- Mg3CdO4 [P4/nmm]: hybrid DFT (HSE06) volume 10.5 Å³ per atom
- BaMgAu2Sn [F222, No. 22]: DFT (r2SCAN) volume 25.6 Å³ per atom
- Zr3Ga [Pmmn, No. 59]: DFT (PBEsol) volume 20.1 Å³ per atom
- FrScO2 [I-42d, No. 122]: PET-MAD-S 1.6+D3(BJ) (machine-learned potential) volume 21.4 Å³ per atom
- TiHfPtSe6 [P312, No. 149]: rVV10 volume 24.0 Å³ per atom
- AgMnInTe3 [P1, No. 1]: hybrid DFT (HSE06) volume 33.7 Å³ per atom
- Hf2InN [P63/mmc]: AM05 volume 16.3 Å³ per atom
- hexagonal close-packed aluminum: PET-MAD-S 1.6 (machine-learned potential) volume 16.0 Å³ per atom [lab value: Al (Fm-3m): volume = 16.60 Å³/atom (diffraction)]
- Na2LaBiTeS3 [Pm, No. 6]: DFT (PBEsol) volume 26.2 Å³ per atom
- LaAg3Si2 [Cmmm, No. 65]: DFT (r2SCAN) volume 19.4 Å³ per atom
- SnGeSi [P-3m1, No. 164], +4.5% (0001) biaxial strain: PET-OMAD-S (machine-learned potential) volume 27.0 Å³ per atom
- Mg2Zn3S4Se [R3m]: DFT (PBEsol) volume 21.2 Å³ per atom
- In3PAsSb [P3m1]: DFT (r2SCAN) volume 29.7 Å³ per atom
- TiV2MoO6 [R3, No. 146]: DFT (PBEsol) volume 9.9 Å³ per atom
- MgZn2Se2Te [Imm2, No. 44]: N12 volume 25.5 Å³ per atom
- rock-salt indium arsenide [Fm-3m, No. 225]: hybrid DFT (HSE06) volume 22.9 Å³ per atom [lab value: InAs (F-43m): volume = 27.79 Å³/atom (diffraction)]